Calculated properties

According to PET-OMat-S (machine-learned potential), Hg7In [Fm-3m, No. 225] has a volume of 28.6 Å³/atom.
At the r²SCAN level, Sc2TaVO8 [Amm2, No. 38] shows an electron effective mass of 1.64 m_e.
According to r²SCAN, Ir6LiAl5 [Cmmm, No. 65] (+1.5% [001] uniaxial strain) has a lattice constant a of 4.188 Å, a lattice constant b of 12.56 Å, a lattice constant c of 6.057 Å, a density of 13.51 g/cm³, a mean distance to the nearest neighbour of 2.565 Å and a shortest distance from Li to its first shell of neighbours of 2.590 Å.
At the MS2 level, ZrSeTe [P63mc, No. 186] shows a theoretical band gap of 0.00 eV.
At the HSE06 level, MnZnGa4O8 [F-43m] (+2% biaxial strain in the (111) plane) shows a largest spin moment on one atom of 4.536 μB.
According to SevenNet-l3i5+D3(BJ) (machine-learned potential), MgSiN2 [Cm] (on the lattice of MgGeN2) has a shear modulus (Hill average) of 89.29 GPa, a Young's modulus (Hill average) of 212.5 GPa, a Poisson's ratio (Hill average) of 0.190, a longitudinal speed of sound in a polycrystal of 9.098 km/s, a transverse speed of sound in a polycrystal of 5.627 km/s and an elastic Debye temperature of 810.7 K. Experimentally, unstrained MgSiN2 (Pna21) has a shear modulus of 113 GPa (powder), a Young's modulus of 281 GPa (ceramic), a Poisson's ratio of 0.237 (ceramic), a longitudinal speed of sound of 10.33 km/s (polycrystal), a transverse speed of sound of 5.99 km/s (polycrystal) and a Debye temperature of 900 K (polycrystal, from elastic constants).
According to MACE-MPA-0 (machine-learned potential), RhAg3Pd2 [P4/mmm, No. 123] has an elastic constant C44 of 61.48 GPa, a Poisson's ratio (Hill average) of 0.343, a longitudinal speed of sound in a polycrystal of 3.927 km/s, a transverse speed of sound in a polycrystal of 1.921 km/s and an elastic Debye temperature of 252.6 K.
According to r2SCAN+rVV10, Nb3Mo3PbGe [R3, No. 146] has a density of states within about 0.2 eV of the Fermi level of 0.417 states/eV per atom.
At the r²SCAN level, In2Ga2BAs5 [R3m] (-4.5% biaxial strain in the (0001) plane) shows a density of states within about 0.2 eV of the Fermi level of 0.031 states/eV per atom, an energy relative to the unstrained cell of 45.74 meV/atom and a mean in-plane stress, positive in tension of -7.477 GPa.
According to r²SCAN, double perovskite Ba2FeMoO6 [Fm-3m, No. 225] (-2.4% equibiaxial strain in (110), other strain components zero) (remark: doubtful) has an energy relative to the unstrained cell of 20.05 meV/atom.
According to r2SCAN+D3(BJ), EuRuAs [P4/nmm, No. 129] has a bulk modulus of 78 GPa.
According to r²SCAN, VNbO4 [C2/c, No. 15] has a density of 5.696 g/cm³, a mean distance to the nearest neighbour of 1.940 Å, a lattice constant a of 6.550 Å, a lattice constant b of 10.23 Å, a lattice constant c of 4.862 Å and a β of the conventional cell of 131.9 °.